Computed values

| formula | symmetry | system | theory | remark | theoretical electronic band gap [eV] | observed |
|---|---|---|---|---|---|---|
| ordered In<sub>0.5</sub>Al<sub>0.5</sub>Sb<sub>0.5</sub>As<sub>0.5</sub> | Pmm2, No. 25 | - | DFT (PBE) | doubtful: the gap is so narrow that the bands may be crossed or inverted | 0.04 | - |
| ordered Sn<sub>0.125</sub>Ge<sub>0.25</sub>Si<sub>0.625</sub> | P3m1, No. 156 | under 4 GPa | GFN1-xTB (tight binding) | - | 0.00 | - |
| CdInAlO4 | R3m | on the lattice of MgInAlO4 | PBE+D3(BJ) | - | 1.55 | - |
| cubic AlP | - | - | GW (G0W0@PBE) | - | 2.34 | band gap = 2.45 eV (300 K, indirect absorption edge) |
| B<sub>3</sub>N<sub>2</sub>As | Cm, No. 8 | - | GW (G0W0@PBE) | - | 1.32 | - |
| ordered Mg<sub>0.5</sub>Zn<sub>0.5</sub>O | R3m, No. 160 | +2.4% equibiaxial strain in (0001), other strain components zero | PBE0@PBE | - | 4.03 | Mg0.5Zn0.5O (alloy): band gap = 4.5 eV (film, metastable solid solution) |
| In<sub>3</sub>Cu<sub>2</sub> | C2/m, No. 12 | under 7.5 GPa | DFT-LDA | - | 0.00 | - |
| ordered TiCl<sub>1.5</sub>I<sub>1.5</sub> | Pm, No. 6 | - | PBE+D3(BJ) | - | 0.00 | - |